Computed values

Task: estimate the DFT (r2SCAN) result for ScMg2 (space group P-3m1, #164).
Answer: E_form 0.00 eV per atom

Task: estimate the r2SCAN+rVV10 result for PdPt17S36 (space group P2/m, #10).
Answer: B0 50 GPa

Task: estimate the DFT (r2SCAN) result for Li5Mo7N12 (space group C2/m, #12) (remark: the magnetic order is undecided).
Answer: energy gain of the FM state over the most stable alternative spin configuration 2 meV per magnetic atom

Task: estimate the RPBE result for the (100) surface of BiPdTe (space group P213).
Answer: O adsorption energy (RPBE) 1.32 eV, E_ads of OH (RPBE) 0.60 eV and RPBE-calculated ΔE_ads(O) − ΔE_ads(OH) 0.72 eV

Task: estimate the r2SCAN+rVV10 result for Li2CdSnS4 (space group C2).
Answer: G 13 GPa and Young's modulus E 33 GPa

Q: What does HSE06+MBD-FI (on r2SCAN+rVV10's structures) give for Si4B2O11 (space group C2/m, #12) (scheme: MBD-FI, parts: layers)?
A: The exfoliation energy E_exf from HSE06 with the MBD-FI dispersion correction is 5.0 meV/Å^2.

Q: What does r2SCAN+U give for Cu5NiMn6O16 (space group C222_1, #20)?
A: The E_form is -1.51 eV per atom.

Task: estimate the DFT (r2SCAN) result for the (0001) surface of Ti2Hg4N (space group P-3m1).
Answer: WF 4.44 eV

Task: estimate the band alignment in G0W0 (on r2SCAN's bands) result for the (10-12) face of Cs3AuI2 (space group P-3m1, #164) (against: Si).
Answer: E_vac − E_VBM at the G0W0 level 6.25 eV, E_vac − E_CBM (G_0W_0) 0.97 eV, CBO vs Si (G0W0, most stable face) 3.65 eV, G₀W₀ hole barrier Φh from Si at the lowest-energy surface 0.31 eV and minimum band offset relative to Si (G0W0) 0.31 eV

Q: What does DFT (r2SCAN) give for Cd2Al2O5 (space group Ima2, #46)?
A: The cell volume per atom is 11.1 Å3/atom.

Q: What does hybrid DFT (HSE06) give for MgF2 (space group P-3m1, #164)?
A: The computed band gap is 9.28 eV.
Experimentally, MgF2 (P42/mnm) has an optical gap of 11.8 eV (single crystal, approximate one-photon absorption edge).

Q: What does r2SCAN+rVV10 give for the (041) surface of Cs2AgH2I2F3 (space group C2)?
A: The surface energy γ is 0.22 J/m^2.

Q: What does DFT (r2SCAN) give for W9Re2N18 (space group P-62m, #189)?
A: The B0 is 276 GPa.

Task: estimate the DFT (r2SCAN) result for SmTa3O9 (space group Pmc2_1, #26) (remark: 4f moments left out).
Answer: magnetic moment 0.00 μB per atom

Q: What does r2SCAN+rVV10 give for Cs2Te2 (space group Pbam)?
A: The E_form is -1.10 eV per atom.

Task: estimate the DFT (r2SCAN) result for Cs2Mn2ZnAlAs4 (space group C222, #21).
Answer: E_form -0.63 eV per atom

Q: What does r2SCAN+rVV10 give for the (0001) face of Ba2SbF (space group R-3m, #166) (remark: perhaps lowered by a distortion)?
A: The surface energy γ is 0.28 J/m^2.

Q: What does DFT (r2SCAN) give for BaTiSi3O9 (space group P-6c2)?
A: The cell volume per atom is 13.4 Å3/atom.
When it is measured, the volume is 13.31 Å³/atom (diffraction).

Q: What does PET-MAD, on structures that it relaxed and DFT didn't give for the (110) face of CuGe2N3 (space group Cmc2_1, #36) (remark: on (110), nearest to Ge and N)?
A: The NH3 dissociation barrier from the adsorbed state, with energies and relaxed structures from a machine-learned interatomic potential is 0.21 eV, the MLIP transition-state energy for NH3 dissociation on MLIP-relaxed structures is -1.41 eV and the E_ads(dissociated NH3, adjacent fragments, MLIP//MLIP) is -2.04 eV.

Q: What does DFT (r2SCAN) give for MgZn2BeTe4 (space group Pc)?
A: The magnetic moment is 0.00 μB per atom.

Task: estimate the PBE0 result for Zr2W2C3 (space group C2/m, #12).
Answer: theoretical density 10.73 g/cm3 and energy above the convex hull of competing phases 38 meV atom⁻¹

Task: estimate the DFT-LDA result for Ta6Ga2Ge9As (space group C2, #5).
Answer: theoretical density 11.68 g/cm3, energy above the convex hull of competing phases 13 meV atom⁻¹ and electronic density of states at the Fermi level N(EF) 0.39 per eV per atom

Q: What does r2SCAN+rVV10 give for HgCdP4 (space group Pc)?
A: The E_form is -0.07 eV per atom.

Q: What does DFT (r2SCAN) give for CuNb29N50 (space group Amm2, #38)?
A: The E_form is -0.96 eV per atom.

Task: estimate the DFT-LDA result for the (105) face of V3WRe5Al (space group I4/mmm, #139).
Answer: surface energy γ 3.72 J/m^2

Q: What does hybrid DFT (HSE06) give for La3ThW6O24 (space group P1, #1)?
A: The computed band gap is 2.20 eV.

Q: What does DFT (r2SCAN) give for huebnerite MnWO4?
A: The B0 is 139 GPa.
When it is measured, the bulk modulus is 131 GPa (single crystal, high-pressure single-crystal diffraction of Macavei and Schulz).

Task: estimate the r2SCAN+rVV10 result for the (110) surface of Al2TeO6 (space group P42/mnm).
Answer: ionisation potential from a semi-local functional 8.47 eV and E_vac − E_CBM (semilocal DFT) 5.37 eV

Task: estimate the hybrid DFT (HSE06) result for perovskite YScO3.
Answer: computed band gap 6.33 eV
In experiments on YScO3 (amorphous), the band gap is 6.0 eV (film).

Task: estimate the DFT (r2SCAN) result for Lu2MgZrS6 (space group C2/m, #12).
Answer: cell volume per atom 22.6 Å3/atom

Q: What does r2SCAN+rVV10 give for 2H-SnS2 (space group P-3m1, #164)?
A: The G is 23 GPa and the Young's modulus E is 56 GPa.

Q: What does DFT (r2SCAN) give for ThCuAsO (space group P4/nmm)?
A: The E_form is -2.11 eV per atom.